Compound; Space group; System; Method; Remark; Result; lab value
BiSbO4; Cmmm; +2.4% uniaxial strain along [010], other dimensions held; GW (G0W0 from PBE); -; theoretical smallest direct gap 2.754 eV; -
sulvanite-type Cu3TaSe4; -; uniaxially strained by +0.8% along [111]; optB88-vdW; -; "hole mass (harmonic mean over directions) 0.641 m_e; energy relative to the unstrained cell 0.187 meV/atom; uniaxial stress, positive in tension 0.354 GPa"; -
Ag1 Al1 Mo2 O8; P2; -; r²SCAN; doubtful: it includes the strain energy of another functional's geometry; energy of formation -2.09 eV per atom; -
Cd1 O6 Pt3; Cmmm; cell parameters taken from Pt3ZnO6; HSE06@PBE; -; theoretical smallest direct gap 1.317 eV; -
hexagonal TiB2; -; -; GGA-PBE; -; "elastic constant C33 453.9 GPa; elastic constant C44 258.4 GPa; Poisson's ratio (Hill average) 0.120; longitudinal speed of sound in a polycrystal 11.53 km/s; transverse speed of sound in a polycrystal 7.579 km/s; elastic Debye temperature 1208 K"; C33 440 GPa (hexagonal, single crystal, 298 K), C44 250 GPa (hexagonal, single crystal, 298 K), Poisson's ratio 0.11 (ceramic, hot pressed), longitudinal speed of sound 10.93 km/s (ceramic of density 4.452 g/cm3), transverse speed of sound 7450 m/s (ceramic, ultrasonic), Debye temperature 1217 K (from elastic constants, resonant ultrasound spectroscopy)
Pb1 Th1; R-3m; -; GGA-PBEsol; -; "transverse speed of sound in a polycrystal 1.623 km/s; elastic Debye temperature 175.4 K"; -
anti-CdCl2-type Cs2O; -; biaxially strained by +1% in the (0001) plane; GGA-PBEsol; without LO-TO splitting; top optical phonon 281 cm⁻¹; -
CsCl-type RuSi; -; uniaxially strained by -2% along [110]; GGA-PBE; -; volume 12.6 Å³ per atom; -